At the r2SCAN+rVV10 level, Cu2In2TiS4 [P42/mcm] shows a calculated bandgap of 0.95 eV. According to DD-r2SCANH with spin-orbit coupling, KSbS2 [Cc] has a calculated bandgap of 3.10 eV. In the lab, KSbS2 (C2/c) shows a band gap of 1.67 eV (polycrystal, 300 K, database entry flagged as not calculated).